Compound	Symmetry	Case	Theory	Result	expt.
Cd4Si2O7F2	P21/c	-	r²SCAN	ρ_calc 5.56 g/cc; formation energy with respect to competing phases 2 meV/atom; atomisation energy per atom 4.60 eV/atom	-
K4MgP14	P-1	-	r²SCAN	V/N 27.4 Å³ per atom	-
ordered Cs2.5Rb0.5InBiAs	C2/m	-	Slack's formula on r2SCAN+rVV10's elastic constants	lattice thermal conductivity estimated with the Slack equation at 300 K 0.2 W/m·K	-
LuTiTaO6	Pna21	(310) surface	r²SCAN	surface energy γ 1.19 J m⁻²	-
Ag3NOF8	P4/n	(001) surface	r2SCAN+rVV10	VBM depth below vacuum 6.36 eV	-
NaCl-type strontium telluride	-	-	strained cells' levels (r2SCAN, without spin-orbit coupling)	deformation potential constant E_1 for electrons 3.7 eV	-
ordered SrMg2In0.5Ga1.5N4	P2/m	-	r²SCAN	ρ_calc 4.91 g/cc; formation energy with respect to competing phases 16 meV/atom; atomisation energy per atom 4.07 eV/atom	-
ZnBeO2	I-42d	-	TASK	theoretical direct–fundamental bandgap difference (TASK) 0.00 eV	-
CsRbZn2MnTe4	Ima2	-	r2SCAN+rVV10	total magnetic moment per atom 0.00 μ_B/atom	-
LaIr2Sn2	P4/nmm	-	r²SCAN	V/N 21.9 Å³ per atom	-
CaGd2ThAs4	Cmmm	-	r2SCAN+rVV10	total magnetic moment per atom 0.00 μ_B/atom	-
CaCu2O4	I41/a	-	r2SCAN+U	B_0 131 GPa	-
Ba2Nb3O9	P-3m1	-	r²SCAN	shear elastic modulus 113 GPa; Young's modulus 283 GPa	-
Ag2ZnGeTe4	I-4	-	r²SCAN	theoretical smallest direct gap 0.41 eV	-
Ho3N2	P-3m1	-	r²SCAN	unscreened plasma frequency ω_p from the r²SCAN functional 3.40 eV; ρ(300 K) for 8 nm × 8 nm wire from r2SCAN 34.5 micro-ohm cm; ρ_ph(77 K) from Ziman's resistivity formula 2.92 micro-ohm cm; r2SCAN Drude scattering time τ at 300 K 16.8 fs; phonon-limited (1/ρ)(dρ/dT) at T = 300 K from r2SCAN 0.413 % per K; maximum-to-minimum directional resistivity ratio from the r²SCAN functional 6.00	-
MoB2S4	R3m	-	r2SCAN+rVV10	ρ_calc 3.75 g/cc; formation energy with respect to competing phases 13 meV/atom; atomisation energy per atom 5.11 eV/atom	-
Cs2WO3(TeO3)	Pnma	-	HSE	theoretical smallest direct gap 4.73 eV; theoretical E_gap with SO coupling 4.65 eV; ρ_calc 5.41 g/cc; formation energy with respect to competing phases 52 meV/atom	-
TiGeVO6	P42nm	-	r2SCAN+U with the gap of HSE06, with independent particles	193 nm k value of the film 1.21; index of refraction of the film at 193 nm 2.19	-
C20H56Br	Cmm2	-	r2SCAN, for the best-conducting or the mean polarisation	energy of the lowest-lying plasmon mode for the most conducting or the mean polarization 2.36 eV	-
HfB2O5	Pbcn	-	r²SCAN	shear elastic modulus 42 GPa; Young's modulus 108 GPa	-
TlPb2	P-3m1	-	r2SCAN, harmonic	minimum optical phonon frequency at q = 0 (r2SCAN, imaginary given as negative) 26 cm⁻¹; highest q = 0 phonon frequency from the analytic part of the r2SCAN dynamical matrix 61 cm⁻¹; ω_min at cell-doubling q-points (r2SCAN, negative if imaginary) 14 cm⁻¹; largest imaginary phonon frequency (r2SCAN, given as negative, 0 if none) 0 cm⁻¹; maximum phonon energy ħω_max (r²SCAN) 71 cm⁻¹; average phonon frequency ⟨ω⟩ calculated with r2SCAN 44 cm⁻¹	-
KCu2Te2	I4/mmm	-	r²SCAN	ρ_calc 5.43 g/cc; formation energy with respect to competing phases -7 meV/atom; atomisation energy per atom 3.14 eV/atom; electronic DOS g(E_F) 0.34 per eV per atom	-
Sc4Se3S	P-3m1	(01-11) surface	r²SCAN	surface energy γ 0.93 J m⁻²	-
Bi2WO6	Pca21	-	r²SCAN	V/N 13.9 Å³ per atom	volume 13.55 Å³/atom (diffraction)
ScSbTe3	R3m	-	HSE	theoretical smallest direct gap 0.85 eV	-
CaRuIr	Imma	(110) surface	r²SCAN	surface energy γ 1.73 J m⁻²	-
Sc8N7	Fm-3m	-	GGA-PBEsol	ρ(300 K) for 8 nm × 8 nm wire 51.7 micro-ohm cm	-
EuO	Fm-3m	-	r²SCAN	largest local moment 6.65 μ_B; saturation magnetization 2.53 T; absolute spin polarisation at the Fermi level 84 %; energetic preference for ferromagnetism over the lowest-lying alternative ordering 43 meV per magnetic atom	ordered moment 6.9 μB (rock salt, for Eu), saturation magnetisation 2.413 T (low temperature)
MgHf3N	Pm-3m	-	r2SCAN, with independent particles	365 nm k value of the film 2.74; index of refraction of the film at 365 nm 2.37	-
KVCl6	R-3	(3-1-21) surface	r2SCAN+rVV10	surface energy γ 0.20 J m⁻²	-
yttrium pyrogermanate	Fd-3m	temperature: 300	Boltzmann equation in PET-MAD, on a structure that the potential relaxed and DFT didn't	ratio of coherences' conductivity κ_C to total lattice thermal conductivity at 300 K (Boltzmann equation, machine-learned force field) 8.00 %; four-phonon scattering fraction for heat-carrying phonons at 300 K (BTE, MLIP) 11.0 %; phonon mean free path at 50% cumulative lattice thermal conductivity at 300 K (BTE, machine-learning potential) 48.3 nm; BTE-calculated a-axis lattice thermal conductivity κ_L at T = 300 K using a machine learning potential (MLP) 7.69 W/m·K; κ_ph,b (300 K, MLIP + BTE) 7.69 W/m·K; lattice thermal conductivity along [001] at 300 K obtained by solving the BTE with MLIP force constants 7.69 W/m·K	-
manganese hexafluorozirconate	R-3	-	r2SCAN+U+rVV10	V/N 14.3 Å³ per atom	-